Simulation summary

Crystal & Symmetry & System & Functional & Remark & V/N [Å³ per atom] & lab value \\
\hline
face-centered cubic gold & - & - & LDA & - & 17 & volume 16.96 Å³/atom (diffraction) \\
Li2CrCoP2 & P-4m2 & - & PBE & - & 14 & - \\
NiAg & P4/mmm & uniaxial strain ∥ [001]: +2.4% & EAM (force field) & - & 15 & - \\
rhombohedral lanthanum aluminum oxide & - & at p = 2 GPa & PET-OMAD-S (machine-learned potential) & - & 11 & LaAlO3 (R-3c) at ambient pressure: volume 11.05 Å³/atom (diffraction) \\
SnCdCu2Te2S2 & Fmm2 & - & AM05 & - & 25 & - \\
InNaO & F-43m & - & PBEsol & - & 18 & - \\
indium(II) sulfide & I4/mcm & - & PBE & - & 26 & InS (Pnnm): volume 23.29 Å³/atom (diffraction) \\
Zn3SSeTe & P3m1 & - & SevenNet-l3i5 (machine-learned potential) & - & 24 & - \\
Ti3IrSi4 & Pm & +1.6% biaxial strain in the (001) plane & r²SCAN & - & 15 & - \\
AgMn3N & P-4m2 & -1% (001) biaxial strain & MACE-MPA-0 (machine-learned potential) & doubtful & 12 & unstrained AgMn3N (Pm-3m): volume 12.99 Å³/atom (diffraction) \\
BiEuO2Cl & Cmcm & - & PBE+U & - & 21 & - \\
NbTiSr2O6 & P4/mmm & - & MACE-MPA-0 (machine-learned potential) & - & 13 & - \\
Y2FeCo3B4 & C222 & - & PBEsol & - & 12 & - \\
hafnium titanate & P2_1/c & - & r2SCAN+D3(BJ)-ATM & - & 11 & - \\
Al4GaAs5 & Imm2 & uniaxial strain ∥ [001]: +0.5% & GFN1-xTB (tight binding) & - & 22 & - \\
Ga5Sb4As & I-4m2 & - & AM05 & - & 28 & - \\